Ba2HfTaO6 [Fm-3m, cubic] / DFT (PBEsol) / B_0: 182 GPa
CsLiCdS2 [I-4m2] / DSH / theoretical band-gap energy: 3.9 eV
KSrIrH6 [F-43m, cubic] / DFT-LDA / lowest zone-centre optic mode frequency (negative when imaginary): 118.6 1/cm
chalcopyrite CdSnAs2 [I-42d] / HSE06 hybrid DFT / atomic volume: 28 Å³/atom
LaAlSeS [Pm, monoclinic], -1.6% biaxial strain in the (001) plane / DFT (PBEsol) / strain energy E_s: 4.807 meV per atom / mean in-plane stress σ_∥ (positive = tensile): -2.126 GPa
CaLaIn4 [Imm2, orthorhombic] / vdW-DF-C09 / electronic DOS in a window of about ±0.2 eV centered on the Fermi energy: 0.541 states/eV per atom
ZrFe5O3 [P31m, trigonal] / DFT (PBEsol) / ρ_calc: 7.060 g/cm^3 / average nearest-neighbor distance: 2.047 Å / unit-cell edge length a: 4.842 Å / c: 4.848 Å / average distance from the Fe site to its 3 nearest neighbors: 2.136 Å
AgAl4 [R-3m, rhombohedral], +2% uniaxial strain along [11-20], other dimensions held / HSE06 hybrid DFT (remark: without LO-TO splitting) / highest optical phonon frequency at Γ: 321 1/cm
LaNbO4 [I41/a], +1.5% uniaxial strain along [001] / r²SCAN+SOC / strain energy E_s: 1.275 meV per atom / uniaxial normal stress (compression negative): 1.913 GPa
Ga2AlN3 [I-4m2, tetragonal], -0.75% biaxial strain in the (110) plane / MS2 / theoretical E_g^dir: 2.431 eV; vs experiment: Ga2AlN3 (alloy, P63mc): band gap = 4.09 eV (film, photoluminescence peak)
Ir6SiGe [I-42m, tetragonal] / r2SCAN meta-GGA / atomic volume: 14 Å³/atom
MgMn2HgTe4 [Pm, monoclinic] / PET-OMat-S (machine-learned potential) (remark: not the ground state) / lowest zone-centre optic mode frequency (negative when imaginary): 23.37 1/cm
MgPb3S4 [P3m1, trigonal] / DFT-LDA (remark: without LO-TO splitting) / highest optical phonon frequency at Γ: 346 1/cm
KRbBi2S4 [C2, monoclinic] / DFT (PBEsol) / theoretical band-gap energy: 1.5 eV
MoGe [P213] / PET-OMAD-S (machine-learned potential) / lowest zone-centre optic mode frequency (negative when imaginary): 113.4 1/cm
HgCu3O2 [P2, monoclinic] / r2SCAN meta-GGA (remark: without LO-TO splitting) / highest optical phonon frequency at Γ: 681 1/cm